Calculated properties

| formula | symmetry | case | method | result | expt. |
|---|---|---|---|---|---|
| CoTl₂GeO₆ | R3 | - | DFT-PBEsol | density of states within about 0.4 eV of the Fermi level 0.351 states/eV per atom; spin polarisation near the Fermi level -84.25 %; largest spin moment on one atom 2.576 μB | - |
| manganese aluminum (MnAl) | Pm3̄m | Pt atom occupying a Mn lattice site, 12.5% Pt-doped | DFT-PBEsol | density of states within about 0.4 eV of the Fermi level 0.903 states/eV per atom; spin polarisation near the Fermi level -72.05 %; net spin moment of the cell 12.02 μB; largest spin moment on one atom 1.791 μB | - |
| D019 Mn₃Sn | - | - | BEEF-vdW | density of states within about 0.4 eV of the Fermi level 0.965 states/eV per atom; spin polarisation near the Fermi level -39.90 %; largest spin moment on one atom 3.309 μB | ordered moment 3 μB (hexagonal, AB-stacked breathing kagome, for Mn, neutron diffraction) |
| Ta₅Al₃ | Cmmm | Nb atom occupying a Ta lattice site (site 1 of 3), 1 in every 20 substituted | DFT-PBEsol | density of states within about 0.4 eV of the Fermi level 0.610 states/eV per atom | - |